{"compound": "CuAlSSe", "space_group": "I212121", "system": "Ga substituting for Al, 1 in 8", "method": "sX-LDA", "theoretical widest gap near the Fermi level [eV]": 2.551, "theoretical gap between filled and empty levels [eV]": 2.551}
{"compound": "Zn3WN4", "space_group": "I-42m", "system": "O substituting for N, 1 in 16", "method": "HSE06", "remark": "doubtful: the k-mesh, or the interpolation on it, may be too coarse", "theoretical widest gap near the Fermi level [eV]": 2.895, "expt.": "undoped Zn3WN4 (Pmn21): band gap = 4.0 eV (powder, diffuse reflectance)"}
{"compound": "Zn6STe5", "space_group": "Pm, no. 6", "system": "Hg_Zn defect (site 5 of 6), 1/12 substitution", "method": "DD-RSH-CAM+SOC", "theoretical widest gap near the Fermi level [eV]": 1.536, "theoretical gap between filled and empty levels [eV]": 1.536}
{"compound": "In3Ga2Sb5 (indium gallium antimonide)", "space_group": "Cm, no. 8", "system": "Ga_i^{0} defect, 30-atom supercell", "method": "HSE06", "theoretical widest gap near the Fermi level [eV]": 0.465, "theoretical gap between filled and empty levels [eV]": 0.000}
{"compound": "CoSb2-type iridium pernitride", "system": "Ag_Ir defect, 1/16 substitution", "method": "HSE06", "theoretical widest gap near the Fermi level [eV]": 0.342, "theoretical gap between filled and empty levels [eV]": 0.342}
{"compound": "Zn2Si3O8", "space_group": "C2/m", "method": "HSE06", "theoretical widest gap near the Fermi level [eV]": 5.347, "theoretical gap between filled and empty levels [eV]": 5.347}
{"compound": "InGa2AlSb4 (indium gallium aluminum antimonide)", "space_group": "P-42m, no. 111", "method": "r2SCAN", "theoretical widest gap near the Fermi level [eV]": 0.469, "theoretical gap between filled and empty levels [eV]": 0.469}
{"compound": "YSc4In3N8 (yttrium scandium indium nitride)", "space_group": "Pm, no. 6", "system": "O_N defect (site 5 of 8), 1/16 substitution", "method": "optB88-vdW", "theoretical widest gap near the Fermi level [eV]": 1.270, "theoretical gap between filled and empty levels [eV]": 0.000}
{"compound": "Ag3PS4", "space_group": "Pmn21", "method": "rev-vdW-DF2", "theoretical widest gap near the Fermi level [eV]": 1.022, "theoretical gap between filled and empty levels [eV]": 1.022, "expt.": "band gap = 2.43 eV (powder, diffuse reflectance)"}
{"compound": "Cu4Sc4PO7", "space_group": "P-3m1, no. 164", "system": "two solute atoms far from each other", "method": "HSE06", "remark": "doubtful: the run may have ended in a false, metastable or unconverged electronic or spin state", "theoretical widest gap near the Fermi level [eV]": 2.098, "theoretical gap between filled and empty levels [eV]": 0.000, "net spin moment of the cell [μB]": 0.500, "largest spin moment on one atom [μB]": 0.089}
{"compound": "Mg4CdZnO6 (magnesium cadmium zinc oxide)", "space_group": "C2/m, no. 12", "system": "Cd_Zn^{0} defect, 48-atom supercell", "method": "GW (G₀W₀@r2SCAN)", "theoretical widest gap near the Fermi level [eV]": 4.548, "theoretical gap between filled and empty levels [eV]": 4.548}
{"compound": "Mo2Se3Te", "system": "nanosheet", "method": "r2SCAN+D3(BJ)-ATM", "theoretical widest gap near the Fermi level [eV]": 1.442, "theoretical gap between filled and empty levels [eV]": 1.442}
{"compound": "NaCd2GaO4 (sodium cadmium gallium oxide)", "space_group": "I-42m, no. 121", "system": "V_O^{0} defect, 40-atom supercell", "method": "DD-RSH-CAM", "theoretical widest gap near the Fermi level [eV]": 3.209, "theoretical gap between filled and empty levels [eV]": 3.209}
{"compound": "BiTaO4", "space_group": "P-1", "system": "Se substituting for O (site 3 of 8), 1 in 16", "method": "HSE06", "theoretical widest gap near the Fermi level [eV]": 3.124, "theoretical gap between filled and empty levels [eV]": 3.124, "expt.": "undoped BiTaO4 (P-1): band gap = 2.77 eV (powder, UV-visible diffuse reflectance)"}
{"compound": "MgCd2Se3 (magnesium cadmium selenide)", "space_group": "P1, no. 1", "system": "Bi_Se defect (site 1 of 6), 1/12 substitution", "method": "DD-RSH-CAM", "remark": "doubtful", "theoretical widest gap near the Fermi level [eV]": 0.304, "net spin moment of the cell [μB]": 1}
{"compound": "CaP2N4", "space_group": "Cc, no. 9", "system": "V_N^{0} defect (site 2 of 4), 28-atom supercell", "method": "DD-RSH-CAM", "remark": "doubtful", "theoretical widest gap near the Fermi level [eV]": 2.399}